First-principles data

| formula | symmetry | case | functional | remark | result | measured |
|---|---|---|---|---|---|---|
| SrLa2FeO6 | R-3 | - | GGA-PBEsol | - | atomic volume 13.6 Å³ per atom | - |
| Cu3PS4 | Pm | - | GGA-PBEsol | - | average DOS within approximately ±0.4 eV of the Fermi level 0.357 states/eV per atom; energy difference ΔE with respect to the Pmn21 ordered configuration 112.1 meV/atom | - |
| delafossite CuInO2 | - | - | HSE | - | theoretical electronic band gap 1.52 eV | - |
| TaPtSe2Te2 | P2/m | - | r²SCAN+rVV10 | doubtful: it includes the strain energy of another functional's geometry | formation enthalpy -0.41 eV/atom | - |
| RuB4 | Pnnm | -2.4% uniaxial strain along [100] | PET-OMAD-S (machine-learned potential) | - | energy difference ΔE with respect to the unstrained lattice 3.866 meV/atom; σ (uniaxial, tension positive) -5.926 GPa | - |
| ordered W0.5Mo0.5S3 | P4/mmm | - | r²SCAN | - | density 3.867 g/cc; average nearest-neighbor distance ⟨d_NN⟩ 2.327 angstrom; unit-cell edge length a 4.661 angstrom; lattice parameter c 9.331 angstrom; ⟨d_NN⟩ (S site, 2-fold coordination) 2.331 angstrom | - |
| In2AlSb3 | Imm2 | lattice parameters set to Ga2AlSb3 values | MACE-MPA-0 (machine-learned potential) | - | minimum optical phonon frequency ω_min at the Γ point (imaginary modes negative) 31.98 cm^-1 | - |
| FeB-type TiSi | - | [010] axis strained uniaxially by +1% | PET-OMat-S (machine-learned potential) | - | energy difference ΔE with respect to the unstrained lattice 0.865 meV/atom; σ (uniaxial, tension positive) 1.933 GPa | - |
| PbZnSeTe | R3m | - | MACE-MPA-0+D3(BJ) (machine-learned potential) | - | formation enthalpy -0.31 eV/atom | - |
| Cd4S2SeTe | Pm | - | GGA-PBEsol | - | bulk modulus B_0 52 GPa | - |
| Fe4Co5Ni | P4/mmm | - | EAM (force field) | - | bulk modulus B_0 179 GPa | - |
| ordered W0.5Mo0.5N | Pmm2 | biaxial ε_∥ = -1%, (100) plane | GGA-PBEsol | - | average DOS within approximately ±0.2 eV of the Fermi level 0.501 states/eV per atom; energy difference ΔE with respect to the unstrained lattice 4.895 meV/atom; average in-plane stress (tensile positive) -8.049 GPa | - |
| ZrTi2VSi8 | Pmm2 | - | rSCAN | - | atomic volume 14.5 Å³ per atom | - |
| zinc-blende GaAs | F-43m | -1.2% biaxial strain in the (110) plane | LDA | - | atomic volume 22.0 Å³ per atom | unstrained GaAs (F-43m): volume 22.59 Å³/atom (diffraction) |
| InB7N8 | Imm2 | - | PET-OMat-S (machine-learned potential) | doubtful: it includes the strain energy of another functional's geometry | formation enthalpy -0.50 eV/atom | - |
| full-Heusler VCo2Sn | - | - | GGA-PBE | - | atomic volume 13.6 Å³ per atom | volume 13.46 Å³/atom (diffraction) |
| Ni | Fm-3m | biaxial ε_∥ = -0.75%, (111) plane | MACE-MPA-0 (machine-learned potential) | - | energy difference ΔE with respect to the unstrained lattice 1.752 meV/atom; average in-plane stress (tensile positive) -3.486 GPa | - |
| Pt3Cd3In2 | Pmm2 | - | PET-OMAD-S (machine-learned potential) | - | bulk modulus B_0 120 GPa | - |
| Ga2Al2N3Sb | Pm | - | PET-OMAD-S (machine-learned potential) | without LO-TO splitting | highest Γ-point phonon frequency 772 cm^-1 | - |
| tetragonal LaOCl | P4/nmm | - | LAK | doubtful | hole effective mass (harmonic mean over directions) 1.835 m_0 | - |
| ordered Sn0.1Ge0.9 | R3m | uniaxial strain ∥ [1-100]: -3.6%, transverse dimensions constant | GFN1-xTB (tight binding) | doubtful: the k-mesh, or the interpolation on it, may be too coarse | average DOS within approximately ±0.2 eV of the Fermi level 0.074 states/eV per atom | - |
| TlSe-type In0.5Ga0.5Se | - | biaxial ε_∥ = -1.5%, (100) plane | PET-OMAD-S (machine-learned potential) | - | atomic volume 24.2 Å³ per atom | - |
| ordered GeS0.5Se0.5 | Pmn2_1 | biaxial ε_∥ = +1.2%, (010) plane | HSE06@PBE | - | theoretical minimum direct band gap 1.712 eV | unstrained GeS0.5Se0.5 (alloy, Pnma): smallest direct gap 1.38 eV (polarised absorption and photoreflectance) |
| Co5Ni3SiGe3 | P3m1 | - | r²SCAN | - | average DOS within approximately ±0.4 eV of the Fermi level 0.652 states/eV per atom; degree of spin polarisation around E_F -28.77 %; largest on-site spin moment 1.203 Bohr magnetons | - |
| AuCuSn2 | R-3 | biaxial ε_∥ = +1%, (0001) plane | PET-MAD-S 1.6 (machine-learned potential) | - | atomic volume 21.1 Å³ per atom | - |
| In2MnGeTe5 | P3m1 | - | LDA | - | average DOS within approximately ±0.2 eV of the Fermi level 0.462 states/eV per atom; degree of spin polarisation around E_F 6.84 %; largest on-site spin moment 3.728 Bohr magnetons | - |
| ordered AlP0.5As0.5 | P3m1 | - | GGA-PBEsol | without LO-TO splitting | highest Γ-point phonon frequency 412 cm^-1 | - |
| Zr6AlSiC4 | P-6m2 | - | PET-OMat-S (machine-learned potential) | - | arithmetic mean of the Voigt and Reuss shear moduli 101.9 GPa; E_Hill 249.1 GPa; elastic constant C11 290.7 GPa; elastic constant C12 84.60 GPa; elastic constant C13 81.11 GPa; elastic constant C33 274.2 GPa | - |
| Ge3Si | Cm | - | PW91 | - | theoretical electronic band gap 0.28 eV | - |
| SnGe7Se5Te3 | Pm | biaxial ε_∥ = +1.5%, (001) plane | rev-vdW-DF2 | - | theoretical minimum direct band gap 0.649 eV | - |
| ScGe2SbTe5 | P3m1 | - | HSE | - | theoretical electronic band gap 0.63 eV | - |
| W2Mo2SeSTe6 | Pm | - | rev-vdW-DF2 | - | theoretical minimum direct band gap 0.842 eV | - |